{"compound": "C24H20FeN10O2", "space_group": "P-1, triclinic", "method": "HSE06", "theoretical band-gap energy [eV]": 1.9}
{"compound": "BaCrLi3N3", "space_group": "R-3, rhombohedral", "method": "HSE06", "theoretical band-gap energy [eV]": 1.6}
{"compound": "CoIrSb6", "space_group": "C2/m", "method": "r²SCAN", "theoretical band-gap energy [eV]": 0.1}
{"compound": "CuLuSSe", "space_group": "P3m1, trigonal", "method": "HSE06", "theoretical band-gap energy [eV]": 2.3}
{"compound": "GaInSn", "space_group": "I4mm, tetragonal", "method": "HSE06", "theoretical band-gap energy [eV]": 0.0}
{"compound": "CaLa4Al5", "space_group": "P4/mmm", "method": "r²SCAN", "theoretical band-gap energy [eV]": 0.0}
{"compound": "KO3Pu", "space_group": "Pm-3m, cubic", "method": "r²SCAN+U", "theoretical band-gap energy [eV]": 1.6}
{"compound": "Cr3O5Rb", "space_group": "C2/m, monoclinic", "method": "HSE06", "theoretical band-gap energy [eV]": 4.0}
{"compound": "Br6CsCuOs", "space_group": "P312, trigonal", "method": "HSE06", "theoretical band-gap energy [eV]": 0.7}
{"compound": "F3Ge", "space_group": "P42/mcm, tetragonal", "method": "HSE06", "theoretical band-gap energy [eV]": 5.4}
{"compound": "CsRb3Ag2P2", "space_group": "Pm", "method": "HSE06", "theoretical band-gap energy [eV]": 1.7}
{"compound": "Tl4GeS4", "space_group": "Cc", "observed": "Tl4GeS4 (phase not stated): band gap 2.1 eV", "method": "r²SCAN+rVV10", "theoretical band-gap energy [eV]": 1.9}
{"compound": "Ta4GeC2", "space_group": "Cmcm", "method": "r²SCAN", "theoretical band-gap energy [eV]": 0.0}
{"compound": "SbF3", "space_group": "C2/m", "observed": "SbF3 (Ama2): optical gap 4.3 eV (UV-vis-NIR absorption edge)", "method": "HSE06", "theoretical band-gap energy [eV]": 5.4}
{"compound": "O3PRb2", "space_group": "C2/m, monoclinic", "method": "HSE06", "theoretical band-gap energy [eV]": 5.4}
{"compound": "EuO3Se", "space_group": "Pnma, orthorhombic", "method": "HSE06", "theoretical band-gap energy [eV]": 1.8}
{"compound": "AlAu2Cu", "space_group": "P4/mmm, tetragonal", "method": "r²SCAN", "theoretical band-gap energy [eV]": 0.0}
{"compound": "Cr2Se6Ti", "space_group": "C2/m, monoclinic", "method": "HSE06", "theoretical band-gap energy [eV]": 0.0}
{"compound": "Al3Sc12Zn", "space_group": "P4/mmm, tetragonal", "method": "r²SCAN", "theoretical band-gap energy [eV]": 0.0}
{"compound": "Rb2NaBAs2", "space_group": "C2/m", "method": "HSE06", "theoretical band-gap energy [eV]": 2.1}
{"compound": "CrH8Na6", "space_group": "Fm-3m, cubic", "method": "HSE06", "theoretical band-gap energy [eV]": 0.0}
{"compound": "AsPt4Sn3Sr2", "space_group": "P-4m2, tetragonal", "method": "r²SCAN", "theoretical band-gap energy [eV]": 0.0}
{"compound": "CoCrRbTe3", "space_group": "P21/m, monoclinic", "method": "HSE06", "theoretical band-gap energy [eV]": 0.0}
{"compound": "Br2Mg2S", "space_group": "R-3m, rhombohedral", "method": "HSE06", "theoretical band-gap energy [eV]": 5.0}
{"compound": "Na3Pa2Te6Th", "space_group": "P-1, triclinic", "method": "HSE06", "theoretical band-gap energy [eV]": 0.0}
{"compound": "Cu2PtTe6", "space_group": "P-31m, trigonal", "method": "HSE06", "theoretical band-gap energy [eV]": 0.0}
{"compound": "LiTl2GaF6", "space_group": "Fm-3m", "method": "HSE06", "theoretical band-gap energy [eV]": 5.4}
{"compound": "CrO8Tc2", "space_group": "C2/m, monoclinic", "method": "HSE06", "theoretical band-gap energy [eV]": 0.0}
{"compound": "Rb2Al2P2O", "space_group": "C2/m", "method": "HSE06", "theoretical band-gap energy [eV]": 2.9}
{"compound": "C16H26N2S2", "space_group": "P-1", "method": "HSE06", "theoretical band-gap energy [eV]": 4.1}
{"compound": "MgSe7Y4", "space_group": "Cm, monoclinic", "method": "r²SCAN+rVV10", "theoretical band-gap energy [eV]": 1.0}
{"compound": "La2PdSi2", "space_group": "C2/m, monoclinic", "method": "r²SCAN", "theoretical band-gap energy [eV]": 0.0}